DFT results

PBEsol predicts that LaO8ScTa2 in Cm (-2% axial strain in the [100] direction) (remark: doubtful) has a hole conductivity effective mass (directional harmonic mean) of 3.572 mₑ. r²SCAN predicts that C2SiTi in P3m1 (biaxial ε∥ = +0.8%, (11-20) plane) (remark: doubtful: the k-points may have missed a band edge, or a crossing of bands) has a calculated Eg^dir of 1.347 eV. SevenNet-l3i5 (machine-learned potential) gives Y2LuScO6 in R3 (R3 order with 54% unlike pairs) an atomic volume of 13.8 Å^3/atom. WC gives Ge2Na in P-3m1 (remark: without LO-TO splitting) a highest Γ-point phonon frequency of 241 cm^-1. PBE gives C2SiV in P3m1 (remark: doubtful: it includes the strain energy of another functional's geometry) a heat of formation of 0.07 eV/atom. Experiment gives Ga2AlN3 (alloy, P63mc) a band gap of 4.09 eV (film, photoluminescence peak). LAK predicts that Ga2AlN3 in C2/c (on the lattice of Sc2AlN3) has a calculated electronic band gap of 1.43 eV. PBEsol gives BaCs2I6Sn in P4/m (biaxial ε∥ = -0.5%, (001) plane) an a-axis lattice constant of 8.677 Å, a cell parameter along the c axis of 6.561 Å, a ρ of 4.314 g/cm³, a mean nearest-neighbour distance of 3.310 Å, a d_min(I–first shell) of 3.099 Å and a distance from iodine to the furthest atom in its first coordination sphere of 3.353 Å. PBEsol predicts that a freestanding sheet of Cl3Ga has an in-plane ⟨Y2D⟩ of 30.27 N/m. PBEsol predicts that HfO6Pb2Ti in P4/mmm (pressure: 4.5 GPa) has a calculated electronic band gap of 1.59 eV. r²SCAN predicts that MnNi6Pt in P4/mmm (remark: doubtful: it includes the strain energy of another functional's geometry) has a heat of formation of -0.12 eV/atom. When unstrained HfN (Fm-3m) is measured, the volume is 11.53 Å³/atom (diffraction). PBE gives rock-salt HfN (biaxial ε∥ = -1.5%, (001) plane) an atomic volume of 11.5 Å^3/atom. PBEsol gives Zn2ScAl3O8 in R-3m (+1.6% biaxial strain in the (0001) plane, other dimensions held) a strain energy per atom of 6.480 meV per atom and a mean in-plane stress σ∥ (positive = tensile) of 6.567 GPa. PBE gives GaInSe2 in P4/mmm a heat of formation of -0.39 eV/atom. r²SCAN predicts that Cd3Br4Cl2 in P-1 (-3.6% biaxial strain in the (100) plane) has a conduction-band effective mass of 0.30 mₑ. MACE-MPA-0 (machine-learned potential) gives CGe2Te6 in C222 a lowest optical-branch frequency at the BZ center (negative for an imaginary mode) of -30.92 cm^-1. PET-OMat-S (machine-learned potential) predicts that rock-salt ZrN in Fm-3m (remark: without LO-TO splitting) has a highest Γ-point phonon frequency of 462 cm^-1. r²SCAN predicts that MoS9W2 in Cmmm has a calculated electronic band gap of 0.00 eV. PBE+D3(BJ) gives S7SeW4 in P3m1 (biaxial ε∥ = +0.5%, (0001) plane) a calculated electronic band gap of 0.75 eV. In experiments on InS (orthorhombic, Pnnm), the band gap is 1.9 eV. r2SCAN+D3(BJ) gives InS in R3m a calculated electronic band gap of 1.24 eV. HSE06@PBE predicts that In2AlAsSb2 in Imm2 (at 4.5 GPa) has a calculated Eg^dir of 0.963 eV. PBE gives Cd6SeTe6Zn in Cm a heat of formation of -0.48 eV/atom. PBE+D3(BJ) predicts that PbFCl-type LaOI in P4/nmm (remark: doubtful: the result may have an error that comes from the set-up or the analysis) has a conduction-band effective mass of 1.11 mₑ. PBE predicts that TiNb2N3 in P-3m1 has an a-axis lattice constant of 3.060 Å, a cell parameter along the c axis of 7.661 Å, a ρ of 7.370 g/cm³ and a mean nearest-neighbour distance of 2.168 Å. WC predicts that Hf2O10Zr3 in R-3m (biaxial ε∥ = -1.5%, (11-20) plane) has a calculated electronic band gap of 3.15 eV. PBE predicts that C3Ge5 in P-43m has a Voigt–Reuss–Hill shear modulus of 94.43 GPa, a Hill-averaged Young's modulus of 225.0 GPa, an elastic modulus C11 of 218.3 GPa, an elastic modulus C12 of 72.99 GPa, an elastic modulus C44 of 112.5 GPa and a ν_VRH of 0.191. r²SCAN predicts that CaF6LiMn in Cc has a net spin moment of 0.44 μB per atom. SevenNet-l3i5 (machine-learned potential) predicts that α-IrNa2O3 has an atomic volume of 11.8 Å^3/atom. PBE gives CrVO4-type VPO4 in Cmcm (remark: not the ground state) a heat of formation of -2.20 eV/atom. PBE gives HfO8Si2Zr in I-4m2 (+2.4% axial strain in the [100] direction) a hole conductivity effective mass (directional harmonic mean) of 2.286 mₑ, a strain energy per atom of 6.027 meV per atom and a uniaxial tensile stress (negative in compression) of 7.370 GPa. PBEsol predicts that CaMg2Sb2 in P-3m1 (same cell size and shape as CaMg2Bi2) (remark: without LO-TO splitting) has a highest Γ-point phonon frequency of 233 cm^-1. PBE predicts that GaRu in Pm-3m (same cell size and shape as RuSi) has a near-Fermi-level density of states (DOS, window half-width ≈ 0.2 eV) of 0.808 states/eV per atom and an avg. Fermi velocity vF of 5.181 10⁵ m/s. r²SCAN predicts that fluorite-type PtSn2 has a near-Fermi-level density of states (DOS, window half-width ≈ 0.2 eV) of 0.314 states/eV per atom, an avg. Fermi velocity vF of 9.350 10⁵ m/s, a Voigt–Reuss–Hill shear modulus of 28.84 GPa, a Hill-averaged Young's modulus of 79.40 GPa, an elastic modulus C11 of 152.8 GPa and an elastic modulus C12 of 84.21 GPa.